According to r2SCAN, Cu2ZnGa2S5 [#20] has a net magnetic moment of 0.00 μB/atom.

At the GW (G0W0@r2SCAN) level, BPS4 [#23] (start: r²SCAN) shows a computed band gap of 3.91 eV. Experimentally, BPS4 (alloy, Ibam) has a band gap of 3.3 eV (UV-vis-NIR spectroscopy).

According to r2SCAN, HfNiIr2 [#225] has a computed band gap of 0.00 eV.

According to r2SCAN, Rh2Ir2Pt2Al7 [#166] has a computed band gap of 0.00 eV.

According to r2SCAN+D4, (SOCl2)(POCl3) [#1] has a volume of 24.9 Å³/atom.

At the r2SCAN+U level, Mn2TiO2F4 [#102] shows a largest altermagnetic splitting of 0.26 eV, a mean altermagnetic splitting of 0.054 eV and a lead of the best altermagnetic order over the best other of 0.1 meV per magnetic atom.

According to HSE06+D3, alpha-MnTe has a largest atomic moment of 4.45 μB, a magnetisation of 0.00 T and a lead of parallel spins over the best other order of -139 meV per magnetic atom. In experiments on MnTe (P63/mmc), the ordered moment is 5 μB (NiAs type, for Mn).

At the r2SCAN level, KAuSb [#194] shows a density of 6.19 g/cm³, an energy above competing phases of 37 meV/atom, a cohesive energy of 2.72 eV/atom and a states at Fermi level of 0.56 per eV per atom.

At the r2SCAN+rVV10 level, Hf2TiN4 [#227] shows a volume of 12.4 Å³/atom.

At the r2SCAN level, HfTa2O6F2 [#35] shows a volume of 12.6 Å³/atom.

At the r2SCAN level, NiCr(PO4)2 [C2/m] shows a net magnetic moment of 0.00 μB/atom.

At the r2SCAN level, Tl2UTcO6 [#225] shows a largest atomic moment of 1.56 μB, a magnetisation of 0.00 T and a lead of parallel spins over the best other order of -52.1 meV per magnetic atom.